First-principles data

With LC-ωPBE, we obtain for AlMo₂O₈Tl [P3̄m1] (on the lattice of CsAlMo2O8) a calculated minimum direct band gap of 11.25 eV. Calculations on LaPtGe2Sn [I4mm] with DFT-HSE06 yield a C33 of 149.5 GPa, a C44 of 26.69 GPa, a Poisson's ratio (Voigt–Reuss–Hill average) of 0.348, a polycrystalline longitudinal sound velocity of 3.946 km/s, an isotropic aggregate VS of 1.904 km/s and an elastic Debye temperature θD of 227.3 K. With r2SCANh+SOC, we obtain for Bi₂Se₃ [P2₁/m] (-1.5% biaxial strain in the (100) plane) a volume per atom of 31.6 Å3/atom. When unstrained Bi2Se3 (R-3m) is measured, the volume is 28.38 Å³/atom (diffraction). With DFT-r2SCAN, we obtain for Rh₃Ru [Pmmm] an enthalpy of formation of 0.02 eV atom⁻¹. Calculations on AuLa₂Pt [R3m] with PET-MAD-S 1.6 (machine-learned potential) yield a volume per atom of 28.7 Å3/atom. Calculations on HgZn3TeS3 [Cm] with PET-OMAD-S (machine-learned potential) yield an enthalpy of formation of -0.54 eV atom⁻¹. With PET-MAD-S 1.6 (machine-learned potential), we obtain for Ti3Ru4Cu [R-3m] a G_VRH of 76.86 GPa, a Young's modulus (Voigt–Reuss–Hill average) of 201.8 GPa, a C11 of 276.2 GPa, a C12 of 133.3 GPa, a C13 of 134.5 GPa and a C33 of 262.8 GPa. Calculations on AuGaLaZn₂ [I4̄m2] with DFT-HSE06 yield an enthalpy of formation of -0.52 eV atom⁻¹. Calculations on Au₂Cs₂KP₂Rb [Pm] with DFT-PBEsol (remark: doubtful) yield a CBM effective mass of 0.36 mₑ. With DFT-PBEsol, we obtain for BaCF [C2/m] (+2.4% biaxial strain in the (001) plane, other dimensions held) a low-frequency dielectric constant of 10.2. Calculations on MnCo2Pd [P4mm] with DFT-PBEsol yield a polycrystalline longitudinal sound velocity of 5.617 km/s, an isotropic aggregate VS of 2.926 km/s and an elastic Debye temperature θD of 422.7 K. Calculations on AlB2-type BaGa₂ [P6/mmm] with DFT-HSE06 yield a volume per atom of 29.3 Å3/atom. With WC, we obtain for Cu₂SrZn [R3̄m] a calculated energy gap of 0.00 eV. Calculations on NiPdAu2Sn8 [I4/mmm] with DFT-HSE06 yield a polycrystalline longitudinal sound velocity of 3.160 km/s, an isotropic aggregate VS of 0.901 km/s and an elastic Debye temperature θD of 107.1 K. With DFT (LDA), we obtain for CuLaY₂ [P4mm] an average DOS within approximately ±0.2 eV of the Fermi level of 1.419 states/eV per atom and an average Fermi velocity of 2.783 10⁵ m/s. Calculations on Al3AsSb2 [P3m1] (at 1 GPa) with DFT-r2SCAN yield a volume per atom of 26.8 Å3/atom. Calculations on Mg5S4Se [I4/mmm] with r2SCAN+rVV10 yield a volume per atom of 18.0 Å3/atom. With DFT (LDA), we obtain for I₂Sr [R3̄m] a volume per atom of 42.0 Å3/atom. In the lab, I2Sr (Pbca) shows a volume of 41.45 Å³/atom (diffraction). Calculations on CsKBr2 [R-3m] (at 1 GPa) with HSE12 yield a calculated energy gap of 5.95 eV. Calculations on Au₃Ba₂Si [Pmm2] with DFT-PBEsol yield a minimum optical phonon frequency ω_min at the Γ point (imaginary modes negative) of 51.34 1/cm, an electron-phonon coupling constant λ of 0.600 and an average distance an electron travels between collisions at 300 K of 4.101 nm. With r2SCAN+D3(BJ), we obtain for AlCuSe₂ [P4₂/m] an enthalpy of formation of -0.58 eV atom⁻¹. With HSE06+D3(BJ), we obtain for B₂GaN₂P [P3m1] an average DOS within approximately ±0.4 eV of the Fermi level of 0.070 states/eV per atom. Calculations on InZnZr₂ [I4/mmm] with HISS yield a calculated energy gap of 0.00 eV. Calculations on B8 BeTe with r2SCAN+D3(BJ) yield a volume per atom of 18.9 Å3/atom. Calculations on Al₄AuRhY₂ [Amm2] with PBEsol+DMFT yield a long-time d-shell moment in the paramagnet (maximum over sites) of 0.022 μB, an instantaneous d-shell moment (maximum over sites) of 1.140 μB and a quasiparticle mass enhancement of 1.010. With DFT-PBEsol, we obtain for Ga₅P₂Sb₃ [R3m] a K0 of 60 GPa. Calculations on F₂IK [P6₃/mmc] with DFT-HSE06 yield a calculated energy gap of 3.06 eV. Calculations on La3AlO [P4/mmm] with vdW-DF-cx yield an enthalpy of formation of -1.33 eV atom⁻¹. Calculations on Ti4Pt4SiGe3 [P-43m] with mBEEF yield an alloy formation enthalpy from the F4̄3m parent compounds TiPtGe and TiPtSi of -0.151 meV/atom. With MEAM (force field), we obtain for L12 Co₃Ti [Pm3̄m] (+1.5% biaxial strain in the (001) plane) a minimum optical phonon frequency ω_min at the Γ point (imaginary modes negative) of 166.7 1/cm. With r2SCAN+D3(BJ), we obtain for Al₅InN₄Sb₂ [R3] a calculated energy gap of 0.00 eV. Calculations on TiNb5Sb2 [P-4m2] with DFT-PBEsol (remark: doubtful) yield a basal-plane resistivity due to electron-phonon scattering at 300 K of 133.3 μΩ-cm, a phonon-limited resistivity along the c axis at 300 K of 106.9 μΩ-cm, an electron-phonon coupling constant λ of 0.849 and an average distance an electron travels between collisions at 300 K of 1.493 nm.